Computed values

Crystal	Space group	System	Method	Remark	Mean atomic volume [Å3/atom]	lab value
GaHCl	I4/mmm	-	r2SCAN meta-GGA	doubtful: two programs disagree under PBEsol	25.9	-
AgCu5	P-62m	-	DFT (PBEsol)	-	12.3	-
ZrMn2O6	P-31m	at 5 GPa	DFT (PBEsol)	not the ground state	10.0	-
Cu4SnAs10	R3m	-	DFT (PBEsol)	-	21.2	-
MgRh5	P-62m	-1% biaxial strain in the (0001) plane	HSE03	-	13.7	-
YZn2Ga2	Fmmm	-	r2SCAN+rVV10	-	17.7	-
Ru5Al	P-6m2	-	OFR2	-	13.5	-
InAl3P2Sb2	R3m	+0.5% biaxial strain in the (0001) plane	r2SCAN+D4+SOC	-	26.0	-
Al2Si	P4/nmm	-	DFT (PBEsol)	-	16.2	-
NbGa	Cmmm	-	DFT (PBEsol)	-	16.2	-
wolframite-type scandium orthoniobate	P2/c	-	r2SCAN meta-GGA	-	11.6	-
MgHgZn2Te4	P3m1	-1% biaxial strain in the (0001) plane	DFT (PBEsol)	-	30.4	-
TaNbGe	Fmmm	+1% uniaxial strain along [001]	r2SCAN+D3(BJ)+SOC	-	16.7	-
iodine(I) chloride	Cm	-	rVV10	-	36.9	ICl (P21/c): volume 35.72 Å³/atom (diffraction)
TiRuPtCu	Pmmm	-	DFT (PBEsol)	-	13.6	-
In3AlP3As	Amm2	-	PET-MAD-S 1.6 (machine-learned potential)	-	25.0	-
scandium(III) oxide	R-3c	-	MACE-MPA-0 (machine-learned potential)	-	12.0	Sc2O3 (Ia-3): volume 11.80 Å³/atom (diffraction)
ZrPtSSe3	P3m1	+2.25% biaxial strain in the (0001) plane	SCAN+rVV10	-	23.5	-
W3MoRu2	P4/mmm	-	r2SCAN meta-GGA	-	15.2	-
NaLiCdO2	C2/m	+1.5% biaxial strain in the (001) plane	r2SCAN meta-GGA	-	13.1	-
MgZr4Cu	P4/mmm	-	HSE06 hybrid DFT	-	21.6	-
CuMgZnAlS4	I-4	-	optB88-vdW	-	20.2	-
SnSi2Ge2O9	C2	-	HSE06 hybrid DFT	-	12.0	-
Cs2KWF6	Fm-3m	-	r2SCAN meta-GGA	-	19.4	-